DFT results

| formula | symmetry | case | functional | volume [Å³ per atom] | experiment |
|---|---|---|---|---|---|
| niccolite (NiAs) | - | at 2 GPa | PET-OMAD-S (machine-learned potential) | 13.8 | NiAs (P63/mmc) at ambient pressure: volume = 14.07 Å³/atom (diffraction) |
| HfSiC$_{2}$ | P-4m2 | - | r2SCAN | 13.0 | - |
| In$_{3}$AlN$_{4}$ | R-3m | - | LAK | 11.8 | - |
| CaAl2Si2-type BaMg2As2 | P-3m1 | - | LDA | 25.7 | - |
| α-quartz SiO2 | P3121 | at 8 GPa | PET-OMAD-S (machine-learned potential) | 10.9 | SiO2 (P3221) at ambient pressure: volume = 12.54 Å³/atom (diffraction) |
| ScYN$_{2}$ | R3m | - | PBEsol | 16.0 | - |
| Zr$_{2}$MoN | P6$_{3}$/mmc | - | PBEsol | 15.5 | - |
| LiBGeO$_{4}$ | I-4 | at 1.5 GPa | rev-vdW-DF2 | 10.0 | LiBGeO4 (I-4) at ambient pressure: volume = 9.99 Å³/atom (diffraction) |
| BN | F-43m | at 6 GPa | PET-MAD-S 1.6 (machine-learned potential) | 5.8 | BN (F-43m) at ambient pressure: volume = 5.91 Å³/atom (diffraction) |
| SnSi$_{7}$ | P-4m2 | - | PBEsol | 21.6 | - |
| BeZnSeTe | P3m1 | biaxially strained by -1.5% in the (0001) plane | PBEsol | 21.7 | - |
| layered LiRhO$_{2}$ | R-3m | - | SCAN | 9.3 | - |